Q: What does MACE-MPA-0 (machine-learned potential) give for NiAu$_2$ScO$_4$ [P-3m1] (remark: not the ground state)?
A: The bulk modulus B is 115 GPa.

Q: What does PBE give for MgCd4ZnTe6 [Cm]?
A: The ΔE$_f$ is -0.52 eV per atom.

Task: estimate the PET-OMat-S (machine-learned potential) result for TaScO$_4$ [I-4m2] (+1.5% uniaxial strain parallel to [100]).
Answer: cell volume per atom 13.6 Å^3/atom

Task: estimate the r²SCAN result for In$_3$Lu [Pm-3m].
Answer: ν$_{VRH}$ 0.308, longitudinal wave velocity of the polycrystalline aggregate 3.290 km/s, S-wave velocity of the polycrystalline material 1.732 km/s and Debye temperature from elastic wave velocities 200.6 K
Experimentally, it has a Debye temperature of 151 K (single crystal, Grüneisen-Bloch fit to resistivity).

Task: estimate the AM05 result for Ta2NbWO8 [C2/m] (-2.4% biaxial strain in the (001) plane).
Answer: DOS near E$_F$ (about ±0.4 eV) 0.418 states/eV per atom

Q: What does PBE give for Ti$_2$SrBaO$_6$ [P4/mmm]?
A: The cell volume per atom is 12.6 Å^3/atom.

Task: estimate the PBE result for PtCo$_3$Si$_4$ [R3].
Answer: DOS near E$_F$ (about ±0.2 eV) 0.441 states/eV per atom

Q: What does MS2 give for a two-dimensional crystal of ZrHfSe$_2$Te$_2$ (remark: doubtful)?
A: The vacuum work function is 4.85 eV.

Task: estimate the PBEsol result for Ga$_4$P$_2$AsSb [R3m] (lattice parameters set to In$_4$P$_2$AsSb values) (remark: doubtful).
Answer: elastic constant C$_{44}$ 25.45 GPa, ν$_{VRH}$ 0.075, longitudinal wave velocity of the polycrystalline aggregate 3.540 km/s, S-wave velocity of the polycrystalline material 2.400 km/s and Debye temperature from elastic wave velocities 255.8 K

Task: estimate the PBEsol result for wurtzite CdS (-0.8% uniaxial strain parallel to [11-20]) (remark: without LO-TO splitting).
Answer: highest phonon wavenumber at q = 0 (without LO–TO splitting) 297 cm^-1
In the lab, CdS (F-43m) shows a highest zone-centre phonon of 246 cm⁻¹ (film, 4.1 nm, 100 K, in situ resonant Raman).

Q: What does LDA give for Bi2FeAlO6 [Pmm2] (-1% biaxial strain in the (001) plane) (remark: not the ground state; doubtful)?
A: The electron effective mass is 2.03 m_e.

Q: What does SevenNet-l3i5 (machine-learned potential) give for ZnPtHf$_4$ [C2/m]?
A: The softest optical mode frequency at q = 0 (negative if unstable) is 49.41 cm^-1.

Task: estimate the RPBE result for Co$_2$AgLiO$_4$ [C2/m].
Answer: cell volume per atom 10.1 Å^3/atom

Task: estimate the PBE result for TiZrN$_2$ [P4/mmm].
Answer: DOS near E$_F$ (about ±0.2 eV) 0.421 states/eV per atom and average band velocity magnitude at E$_F$ 7.263 10⁵ m/s

Task: estimate the HSE06@PBE result for GeSiO$_4$ [Cmmm] (-2% uniaxial strain parallel to [100]).
Answer: calculated lowest direct band-gap energy E$_{dir}$ 5.163 eV

Task: estimate the PBE result for Mn$_2$SeTe [P-6m2] (remark: doubtful).
Answer: ΔE$_f$ -0.29 eV per atom

Q: What does PET-OMat-S (machine-learned potential) give for Ga$_2$PAs [P3m1] (P3m1 ordered phase, 17% dissimilar pairs)?
A: The cell volume per atom is 22.3 Å^3/atom.

Q: What does PBEsol give for Zr$_2$HfGeO$_8$ [P-4m2]?
A: The unit-cell parameter a is 3.513 Å, the cell length c is 10.51 Å, the ρ is 7.194 g cm⁻³ and the ⟨d$_{NN}$⟩ is 2.008 Å.

Q: What does PBEsol+D3 give for ZnSiN2 [R3m]?
A: The ΔE$_f$ is -0.88 eV per atom.

Q: What does PET-OMat-S (machine-learned potential) give for Na$_2$Al$_2$SiPb [P4mm]?
A: The bulk modulus B is 31 GPa.

Q: What does PET-OMat-S (machine-learned potential) give for ZrBaS$_3$ [P6$_3$/mmc] (remark: without LO-TO splitting)?
A: The highest phonon wavenumber at q = 0 (without LO–TO splitting) is 354 cm^-1.

Q: What does PET-OMat-S (machine-learned potential) give for AlCuCoIr [F-43m]?
A: The Hill shear modulus is 65.54 GPa, the Young's modulus (Voigt–Reuss–Hill average) is 176.2 GPa, the elastic constant C$_{11}$ is 219.3 GPa, the elastic constant C$_{12}$ is 172.6 GPa, the elastic constant C$_{44}$ is 126.6 GPa and the ν$_{VRH}$ is 0.344.

Q: What does PBE give for ZnSnSeTe [P3m1] (remark: without LO-TO splitting)?
A: The highest phonon wavenumber at q = 0 (without LO–TO splitting) is 220 cm^-1.

Task: estimate the PBEsol result for PbCuCoCr [F-43m].
Answer: total magnetic moment per atom 0.76 Bohr magnetons per atom

Task: estimate the revPBE result for PdPtSi$_2$ [Pmn2$_1$] (+2.4% [100] uniaxial strain, lateral dimensions fixed).
Answer: DOS near E$_F$ (about ±0.2 eV) 0.255 states/eV per atom, energy difference ΔE with respect to the unstrained lattice 5.253 meV per atom and uniaxial tensile stress (negative in compression) 4.458 GPa

Task: estimate the HSE06@PBE result for SnCdO2 [P4mm] (on the lattice of SnZnO2).
Answer: calculated lowest direct band-gap energy E$_{dir}$ 1.558 eV

Task: estimate the SevenNet-l3i5 (machine-learned potential) result for Ti$_2$LaS$_4$I [P4/mmm].
Answer: cell volume per atom 27.6 Å^3/atom

Task: estimate the r²SCAN result for Zr$_2$PbBaO$_6$ [Pmm2].
Answer: electron effective mass 0.72 m_e

Task: estimate the HSE06 result for NiAlLa$_2$O$_6$ [P4/mmm].
Answer: total magnetic moment per atom 0.03 Bohr magnetons per atom

Q: What does PBE give for WNb3Mo2C3 [P3m1]?
A: The DOS near E$_F$ (about ±0.2 eV) is 0.379 states/eV per atom.

Q: What does r²SCAN give for Al$_2$CuNi [P4/mmm] ((100) plane strained biaxially by +1%)?
A: The cell volume per atom is 12.4 Å^3/atom.

Q: What does revPBE give for MoWO$_6$ [P4cc] (remark: doubtful)?
A: The m$_h$* (harmonic average over directions) is 1.798 m_e.